Computed values

With MACE-MPA-0 (machine-learned potential), we obtain for ZrSiO4 (space group Cmc21) an average volume per atom of 24.2 Å^3/atom. Measurements on ZrSiO4 (I41/amd) find a volume of 10.94 Å³/atom (diffraction).

Calculations on PtPdSi2 (space group P21/m) ((010) biaxial strain, ε = -3%) with optB88-vdW yield an average volume per atom of 15.0 Å^3/atom.

Calculations on Ni (space group P63/mmc) (spins ferromagnetic) with PBEsol yield an average volume per atom of 10.4 Å^3/atom. In experiments on Ni (Fm-3m), the volume is 10.94 Å³/atom (293 K, diffraction).

With PBEsol, we obtain for In2AlAs2Sb (space group P3m1) an average volume per atom of 28.5 Å^3/atom.

With r2SCAN+SOC, we obtain for YPb3 (space group Pm-3m) an average volume per atom of 28.7 Å^3/atom. Experimentally, it has a volume of 28.05 Å³/atom (diffraction).

Calculations on In4AlP5 (space group Imm2) (at 6 GPa) with PBE yield an average volume per atom of 23.2 Å^3/atom.

With SevenNet-0 (machine-learned potential), we obtain for PtPd2 (space group I4/mmm) (uniaxial strain ε = -2% along [100]) an average volume per atom of 15.5 Å^3/atom.

With AM05, we obtain for Fe2OS (space group P-6m2) (at 10 GPa) an average volume per atom of 9.6 Å^3/atom.

With PET-OMat-S (machine-learned potential), we obtain for MoWO6 (space group Amm2) an average volume per atom of 14.4 Å^3/atom.

With PET-OMat-S (machine-learned potential), we obtain for L12 Fe3Ge an average volume per atom of 12.0 Å^3/atom. In experiments on Fe3Ge (P63/mmc), the volume is 12.21 Å³/atom (diffraction).

Calculations on Sn2Si3Ge5 (space group I-4m2) ((100) biaxial strain, ε = +3%) with PBEsol yield an average volume per atom of 24.9 Å^3/atom.

Calculations on GeBi2SeTe3 (space group Imm2) with PET-OMat-S (machine-learned potential) yield an average volume per atom of 35.4 Å^3/atom.